Co2TiAl4 (Cm) by DFT-PBEsol -> N(E) within ~0.2 eV of EF 0.663 states/eV per atom
GdSBr (No. 14) by PBE+U -> maximum local spin moment 6.870 Bohr magnetons
Pb2ZrHfO6 (lead zirconium hafnium oxide) (No. 123), lattice fixed to that of Pb2ZrTiO6 by DFT-r2SCAN -> computed energy gap 2.87 eV
H2TaNbSe6 (Fm-3m), at 4 GPa by DFT-PBEsol -> N(E) within ~0.2 eV of EF 0.876 states/eV per atom
dolomite-type BaB2TiO6 (R-3), +2% uniaxial strain along [0001] by r2SCAN0 -> computed smallest valence-to-conduction band gap at the same k-point 5.469 eV
beta-silver iodide by HSE06+D3(BJ) -> computed energy gap 2.54 eV; vs experimental value: band gap = 2.8 eV
HfZr3CN3 (No. 156), +2.25% [1-100]/[0001] shear strain by DFT-PBEsol -> N(E) within ~0.2 eV of EF 0.264 states/eV per atom, E_strained − E_unstrained 2.429 meV/atom, τ 2.884 GPa
α-Sn (Fd-3m) by GFN1-xTB (tight binding) -> bulk modulus 59 GPa; vs experimental value: bulk modulus = 42.5 GPa (semiconducting form)
PZO (No. 99), lattice fixed to that of PbVO3 by rev-vdW-DF2 -> computed energy gap 1.96 eV
Mg4PBr5 (No. 189) by DFT-PBE -> bulk modulus 28 GPa
MgSn5O6 (magnesium tin oxide) (No. 8), under uniaxial strain of +1.6% in the [010] direction by DFT-r2SCAN (remark: doubtful) -> me* 0.38 m_0
Sr3CoNiO6 (strontium cobalt nickel oxide) (No. 167) by PBE+U -> maximum local spin moment 1.770 Bohr magnetons
SnGeO2, sheet, +2.4% uniaxial strain along a shortest lattice vector by DFT-PBE -> E_strained − E_unstrained 1.665 meV/atom, uniaxial membrane stress (negative in compression) 0.753 N/m
ordered W0.25Mo0.75N (No. 64) by DFT-r2SCAN (remark: doubtful: it includes the strain energy of another functional's geometry) -> relative energy E_rel (reference: P63mc ordering) 23.30 meV/atom
Sc2PCl3 (No. 123), under uniaxial strain of +3% in the [110] direction by DFT-PBEsol -> unit-cell edge length a 5.203 Å, c lattice constant 4.931 Å, volumetric mass density 2.830 g/cc, mean NN distance 2.511 Å, shortest Cl–neighbor distance in the first coordination shell 2.466 Å, longest Cl–neighbour distance in the first coordination sphere 2.601 Å
Th2SbO2I (No. 99) by DFT-PBEsol -> volumetric mass density 9.622 g/cc, mean NN distance 2.674 Å, unit-cell edge length a 4.130 Å, c lattice constant 7.536 Å, average Sb-site bond length (13 nearest neighbors) 3.444 Å
VPbS2 (vanadium lead sulfide) (No. 194), -3% (11-20) biaxial strain, out-of-plane dimension fixed by PET-MAD-S 1.6 (machine-learned potential) -> E_strained − E_unstrained 20.75 meV/atom, mean in-plane normal stress in the tension-positive convention -5.813 GPa
Ruddlesden-Popper Ba2ZrO4 (I4/mmm) by DFT-PBEsol -> GH 60.13 GPa, E_Hill 154.1 GPa, elastic tensor component C11 232.2 GPa, elastic tensor component C12 56.87 GPa, elastic tensor component C13 69.51 GPa
TlSbO3 (No. 148), lattice fixed to that of KSbO3 by DFT-r2SCAN (remark: doubtful) -> hole eff. mass (directional harmonic avg.) 2.270 m_0
AgGaSiO4 (No. 24), pressure: 3 GPa by DFT-r2SCAN -> cell volume per atom 11.9 Å³ per atom
La4Y2O9 (lanthanum yttrium oxide) (No. 146), +1% (0001) biaxial strain by MACE-MPA-0 (machine-learned potential) (remark: without LO-TO splitting) -> highest-frequency Γ mode without LO–TO splitting 495 cm-1
Cu4In3AlO8 (copper indium aluminum oxide) (No. 10), pressure: 6 GPa by DFT-r2SCAN (remark: doubtful) -> hole eff. mass (directional harmonic avg.) 1.454 m_0
Pt-Ni compound PtNi4 (No. 166) by PET-OMat-S (machine-learned potential) (remark: without LO-TO splitting) -> highest-frequency Γ mode without LO–TO splitting 283 cm-1
Rb5AgTe3 (P-62m) by DFT-PBEsol (remark: without LO-TO splitting) -> highest-frequency Γ mode without LO–TO splitting 137 cm-1